Simulation summary

Crystal; Symmetry; Case; measured; Theory; Remark; Result
Ba2Pt2Pd2P3; I-4m2; -; -; r2SCAN meta-GGA; -; formation energy from the elements -0.96 eV atom⁻¹
PbS (lead monosulfide); Amm2; -; PbS (Fm-3m): volume = 25.86 Å³/atom (120 K, diffraction); PET-OMAD-S (machine-learned potential); -; mean atomic volume 28.8 Å^3/atom
ScSb3S2Se2Te2; Cm; -; -; HSE06+D3(BJ); -; computed bandgap energy 0.82 eV
FePd₈Cu₂ intermetallic; C2/m; +1% (001) biaxial strain; -; GGA-PBEsol; -; mean atomic volume 14.0 Å^3/atom
ordered MoSe₁.₅Te₀.₅; P-1; P-1-ordered, unlike-pair fraction 41%; -; optB88-vdW; doubtful: it includes the strain energy of another functional's geometry; formation energy from the elements -0.50 eV atom⁻¹
LaPdMnGe₂ (lanthanum palladium manganese germanide); I-4m2; uud spin arrangement; -; WC; -; net magnetization 0.24 μB per atom
C12H16Cl4N2O6Pt; P-1; at 2 GPa; -; DFT-LDA; -; computed bandgap energy 1.32 eV
CuMn₂Al₃ intermetallic; P4/mmm; -; -; PBEsol+SOC; -; "electronic density of states near the Fermi level (within about 0.2 eV) 0.505 states/eV per atom; largest local magnetic moment (spin contribution) 2.127 Bohr magnetons; largest magnitude of the atomic orbital moment μ_L 0.029 Bohr magnetons"